Simulation summary

monoclinic potassium samarium uranium selenide (K2Sm2USe6) (#12) | r2SCAN+rVV10 (remark: 4f levels left out) | calculated minimum direct band gap 0.95 eV | calculated fundamental gap including spin–orbit effects 0.86 eV
trigonal cesium lead indium bromide (CsPbInBr6) (#149) | r2SCAN+rVV10 | calculated minimum direct band gap 3.17 eV | calculated fundamental gap including spin–orbit effects 2.87 eV
Ruddlesden-Popper Sr2TiO4 (I4/mmm) | GW (G₀W₀@r2SCAN) | calculated minimum direct band gap 4.30 eV | Z_VBM 0.74 | quasiparticle renormalization factor Z at the CBM 0.76 | calculated fundamental gap including spin–orbit effects 4.01 eV | calculated direct band gap with SOC 4.29 eV; vs experiment: band gap = 3.5 eV (powder, UV-Vis against BaSO4)
monoclinic C4H2N5O6Rb (#7) | DFT-HSE06 | calculated minimum direct band gap 3.99 eV | calculated fundamental gap including spin–orbit effects 3.98 eV
monoclinic Cr1 F1 La1 O4 (#12) | DFT-HSE06 | calculated minimum direct band gap 4.12 eV | calculated fundamental gap including spin–orbit effects 3.94 eV
trigonal strontium europium iodide (SrEu2I6) (#162) | DFT-HSE06 | calculated minimum direct band gap 3.43 eV | calculated fundamental gap including spin–orbit effects 3.08 eV
orthorhombic potassium tungsten fluoride (KWF6) (#71) | DFT-HSE06 | calculated minimum direct band gap 2.05 eV
triclinic barium yttrium manganese selenide (BaYMnSe4) (#2) | DFT-HSE06 | calculated minimum direct band gap 0.96 eV
ilmenite-type LiNbO3 (R-3) | GW (G₀W₀@r2SCAN) | calculated minimum direct band gap 6.03 eV | Z_VBM 0.76 | quasiparticle renormalization factor Z at the CBM 0.79 | calculated fundamental gap including spin–orbit effects 6.03 eV | calculated direct band gap with SOC 6.03 eV; vs experiment: LiNbO3 (R3c): smallest direct gap = 4.12 eV (optical absorption), optical gap = 3.72 eV (single crystal, undoped)
monoclinic calcium lanthanum ruthenium oxide (Ca2LaRuO6) (#14) | DFT-HSE06 | calculated minimum direct band gap 2.86 eV
hexagonal lithium strontium copper phosphide (LiSr2CuP2) (#187) | DFT-HSE06 | calculated minimum direct band gap 1.49 eV | calculated fundamental gap including spin–orbit effects 1.32 eV
orthorhombic lithium manganese neptunium oxide (LiMnNp2O8) (#65) | DFT-HSE06 | calculated minimum direct band gap 2.35 eV
orthorhombic Cd1 O8 P2 Pd2 (#70) | DFT-HSE06 | calculated minimum direct band gap 2.63 eV | calculated fundamental gap including spin–orbit effects 2.62 eV
orthorhombic Tb2Se3 (terbium sesquiselenide) (#62) | DFT-HSE06 (remark: 4f levels left out) | calculated minimum direct band gap 0.96 eV
Ba2PdRhO6 (C2/m) | DFT-HSE06 | calculated minimum direct band gap 0.79 eV
monoclinic sodium thallium silver bromide (Na2TlAg3Br6) (#12) | DFT-HSE06 | calculated minimum direct band gap 3.70 eV | calculated fundamental gap including spin–orbit effects 3.02 eV | calculated direct band gap with SOC 3.55 eV